DFT results

According to r2SCAN+rVV10, LiLaPo2 in P3m1, #156 has a calculated band gap of 1.7 eV.
At the HSE06 hybrid DFT level, Ba2PbTiO6 in Fm-3m, #225 shows a calculated band gap of 3.0 eV.
Experimentally, CsLiMoO4 (F-43m) has an optical gap of 4.2 eV (single crystal, optical absorption edge). According to HSE06 hybrid DFT, cubic CsLiMoO4 has a calculated band gap of 6.0 eV.
At the HSE06 hybrid DFT level, LaAgNb4O12 in Pmc21 shows a calculated band gap of 1.9 eV.
According to HSE06+D3, LiBaLuS3 in Cmcm, #63 has a calculated band gap of 2.6 eV.
At the HSE06 hybrid DFT level, GaTeI in P3m1 shows a calculated band gap of 1.7 eV.
Experiment gives AsP (alloy, Cmce) a band gap of 0.23 eV (FTIR absorption). At the r2SCANh level, AsP in P3m1, #156 shows a calculated band gap of 1.1 eV.
Experimentally, W0.5Mo0.5Se2 (monolayer, P63/mmc) has an optical gap of 1.57 eV (monolayer, 300 K, photoluminescence). At the HSE06+D3 level, ordered W0.5Mo0.5Se2 in R3m, #160 shows a calculated band gap of 1.3 eV.
According to HSE06 hybrid DFT, Na2BeI4 in Pnma has a calculated band gap of 5.1 eV.
According to DD-r2SCANH with spin-orbit coupling, ordered K0.5Na0.5AsH2 in C2, #5 has a calculated band gap of 4.1 eV.
At the r2SCAN meta-GGA level, V5NiGe2 in I4/mcm, #140 shows a calculated band gap of 0.0 eV.
Measurements on CrO(OH) (phase not stated) find an optical gap of 3.0 eV (n-type inner layer of passive film on Cr, pH 8.5 buffer, photocurrent spectroscopy). At the HSE06 hybrid DFT level, CrO(OH) in R3m, #160 shows a calculated band gap of 4.8 eV.
According to DD-r2SCANH with spin-orbit coupling, SrBe3O4 in P-62c, #190 has a calculated band gap of 7.4 eV.
As measured, PbSnO3 (Fd-3m) has a band gap of 2.8 eV (powder, UV-vis diffuse reflectance). At the DD-r2SCANH with spin-orbit coupling level, PbSnO3 in R3c, #161 shows a calculated band gap of 3.4 eV.
At the G0W0 with spin-orbit coupling level, KGa3 in I-4m2, #119 shows a calculated band gap of 0.6 eV.
Experiment gives TiIrSb (F-43m) an optical gap of 2.4 eV (diffuse reflectance). According to HSE06 hybrid DFT, half-Heusler TiIrSb has a calculated band gap of 1.7 eV.
According to HSE06 hybrid DFT, LiOH in P4/nmm, #129 has a calculated band gap of 6.1 eV.
At the r2SCAN meta-GGA level, Sm2VO4(PO4) in C2/m (remark: 4f levels left out) shows a calculated band gap of 3.6 eV.
According to r2SCAN meta-GGA, CsBiF6 in R-3, #148 has a calculated band gap of 4.0 eV.
In experiments on BiB3O6 (C2), the band gap is 4.55 eV (single crystal). According to an optimally tuned hybrid with spin-orbit coupling, α-BiB3O6 has a calculated band gap of 6.4 eV.
According to HSE06 hybrid DFT, UTiV2O10 in C2/c has a calculated band gap of 3.5 eV.
At the DFT (PBE) level, BaCuAg in Pmma shows a calculated band gap of 0.0 eV.
At the HSE06 hybrid DFT level, LaScSe3 in Cmcm, #63 shows a calculated band gap of 0.8 eV.
According to DFT (PBE), Ti2Au2Cd5 in I4/mmm has a calculated band gap of 0.0 eV.